| Formula | Symmetry | Case | Functional | Remark | Result | measured |
|---|---|---|---|---|---|---|
| CHf2LuN5 | No. 12 | - | r2SCAN | - | volume 15.3 Å³ per atom | - |
| La8PtUTa6O32 | P1 | - | r2SCAN | - | formation energy -3.34 eV per atom | - |
| Ag2CuTaTe4 | No. 111 | - | r2SCAN | - | volume 30.9 Å³ per atom | - |
| GaNa3O5 | No. 2 | - | derived from HSE06, and from the study of self-trapping (r2SCAN, with the carrier's self-interaction removed), with any spin-orbit correction | - | calculated band gap, with any spin-orbit shift, less the depth of the self-trapped hole's level 0.97 eV | - |
| AlGeIrPdTe2 | No. 14 | - | HSE06 | - | calculated band gap 0.78 eV | - |
| Pd6SnSi2 | P-6 | (11-21) surface | r2SCAN | on the PdSi side of (11−21), nearest to Pd and Si | barrier to splitting gaseous CO2 in r2SCAN 0.50 eV | - |
| Ag7Al7Te32Tl2Zn16 | No. 111 | - | HSE06 | - | formation energy -0.52 eV per atom | - |
| Sr4Ga2O6Te | I4/mmm | - | r2SCAN+rVV10 | - | shear modulus 58 GPa; Young's modulus 145 GPa | - |
| GeMg31O40Zn8 | No. 83 | - | r2SCAN | - | electronic permittivity 3.59; lowest optical vibration at Γ 81 cm⁻¹; highest vibration at Γ, with the longitudinal shift 674 cm⁻¹ | - |
| O4TiV2 | No. 227 | - | HSE06 | - | largest atomic moment 2.15 μB; magnetisation 0.00 T; lead of parallel spins over the best other order -156 meV per magnetic atom | - |
| AgCu2AsS4 | I-42m | - | HSE06+D3 | - | volume 18.8 Å³ per atom | - |
| Fe3Ga4 | No. 12 | - | r2SCAN | - | net magnetic moment 0.00 μB per atom | net moment 0.643 μB/atom (at a low temperature, from the saturation magnetisation, on a single crystal) |